Calculations on hexagonal In<sub>3</sub>La<sub>3</sub>RhSn<sub>2</sub> in P-62m, #189 with r2SCAN yield an enthalpy of formation of -0.8 eV per atom.
With MS0, we obtain for orthorhombic CdMg<sub>2</sub>O<sub>4</sub>Sn in Pmm2, #25 (remark: doubtful: it includes the strain energy of another functional's geometry) an enthalpy of formation of -1.7 eV per atom.
Calculations on Pd6NiAg in P4/mmm (+1% uniaxial strain along [001], other dimensions held) with PBEsol yield a mean density of states in a window of roughly ±0.2 eV centred on E<sub>F</sub> of 1.547 states/eV per atom, a spin polarization around the Fermi energy of -40.32 %, a maximum site-projected spin moment of 0.770 Bohr magnetons, a M<sub>orb</sub> for the most magnetic atomic species of 0.098 Bohr magnetons, an E<sub>strain</sub> of 1.055 meV/atom and a uniaxial stress (tension positive) of 2.324 GPa.
With DD-r2SCANH, we obtain for double perovskite Ba2ScNbO6 in Fm-3m a computed E<sub>g</sub> (direct) of 4.844 eV.
Calculations on trigonal Hg<sub>2</sub>Pb<sub>4</sub>Se<sub>5</sub>Te in P-3m1, #164 with PET-OMat-S (machine-learned potential) yield a mean atomic volume of 29 A^3/atom.
With LDA, we obtain for CBrN in R3m a C<sub>13</sub> of 1.97 GPa, a C<sub>33</sub> of 131.4 GPa, a C<sub>44</sub> of 3.25 GPa and a Poisson's ratio (Voigt–Reuss–Hill average) of 0.281.
With HSE06, we obtain for monoclinic B<sub>2</sub>CoO<sub>6</sub>Sr<sub>2</sub> in C2/m, #12 (ε<sub>biax</sub> = -1.5% in the (001) plane) a computed energy gap of 4.6 eV. Experimentally, unstrained B2CoO6Sr2 (C2/m) has a band gap of 3.5 eV (powder, UV-vis diffuse reflectance).
With LDA, we obtain for monoclinic C<sub>8</sub>H<sub>18</sub>N<sub>2</sub>Te<sub>4</sub> in C2/m, #12 (at 2 GPa) a computed energy gap of 0.4 eV.
With PET-OMat-S (machine-learned potential), we obtain for rhombohedral C<sub>3</sub>Ge<sub>3</sub>Si<sub>4</sub> in R3m, #160 (at 3 GPa) a mean atomic volume of 15 A^3/atom.
With r2SCAN+D3(BJ), we obtain for bcc Li a mean atomic volume of 20 A^3/atom. Experimentally, Li (Im-3m) has a volume of 21.61 Å³/atom (293 K, diffraction).
With B1WC, we obtain for orthorhombic Cs<sub>3</sub>NaS<sub>4</sub> in Immm, #71 a computed energy gap of 2.4 eV.
Calculations on orthorhombic Br<sub>2</sub>O<sub>4</sub>Pb<sub>2</sub>SnTe in Amm2, #38 (ε<sub>biax</sub> = +1.2% in the (100) plane) with HSE06 yield a mean atomic volume of 21 A^3/atom.
Calculations on ScCuAl4Ge2 in R-3m (+1.2% shear strain between [0001] and [11-20]) with AM05 yield a mean density of states in a window of roughly ±0.2 eV centred on E<sub>F</sub> of 0.195 states/eV per atom.
Calculations on rhombohedral Pb<sub>2</sub>S<sub>3</sub> in R-3, #148 with rev-vdW-DF2 yield a mean atomic volume of 27 A^3/atom.
With r2SCAN, we obtain for orthorhombic CuNiRu in Imm2, #44 (at 2.5 GPa) a cell length a of 2.521 angstrom, a lattice parameter b of 3.622 angstrom, a unit-cell edge length c of 7.773 angstrom, a crystallographic density D<sub>x</sub> of 10.45 g/cm³, a ⟨d<sub>NN</sub>⟩ of 2.521 angstrom and a minimum distance from Ni to its nearest neighbors of 2.521 angstrom.
With HSE06, we obtain for Mg4La4N4SO3 in Cm (+4.5% biaxial strain in the (001) plane) a longest O–X distance (X = first-shell neighbor) of 2.387 angstrom and an out-of-plane strain normal to (001) of -6.344 %.
Calculations on tetragonal BaBiCaF in P4/nmm, #129 with PET-MAD-S 1.6 (machine-learned potential) yield a softest optical mode frequency at q = 0 (negative if unstable) of 45.84 cm^-1.
With vdW-DF, we obtain for monoclinic ReSSe<sub>5</sub>W<sub>2</sub> in Cm, #8 a mean density of states in a window of roughly ±0.2 eV centred on E<sub>F</sub> of 0.458 states/eV per atom.
With HSE06+D3(BJ), we obtain for trigonal NbSe<sub>6</sub>Te<sub>2</sub>W<sub>3</sub> in P3m1, #156 a mean density of states in a window of roughly ±0.4 eV centred on E<sub>F</sub> of 0.203 states/eV per atom.
With PBEsol, we obtain for trigonal Co<sub>2</sub>NiSi<sub>5</sub>Zr in P3m1, #156 a mean density of states in a window of roughly ±0.2 eV centred on E<sub>F</sub> of 0.419 states/eV per atom.
Calculations on hexagonal In<sub>3</sub>Pd<sub>2</sub>Y<sub>3</sub> in P-62m, #189 with r2SCAN yield a mean atomic volume of 23 A^3/atom.
Calculations on trigonal Ce<sub>2</sub>O<sub>6</sub>Zr in P-3m1, #164 with PBEsol yield an ε<sub>s</sub> of 45.
Calculations on tetradymite (Bi<sub>2</sub>STe<sub>2</sub>) in R-3m, #166 with rev-vdW-DF2 yield a mean atomic volume of 32 A^3/atom. Experimentally, Bi2STe2 (R-3m) has a volume of 32.48 Å³/atom (diffraction).
With WC, we obtain for cubic Cu<sub>3</sub>W in Fm-3m, #225 (ε<sub>biax</sub> = -1.2% in the (001) plane) (remark: doubtful: the average over energy may be far from the value at the Fermi level itself, and can even change the other way) a mean density of states in a window of roughly ±0.2 eV centred on E<sub>F</sub> of 0.596 states/eV per atom.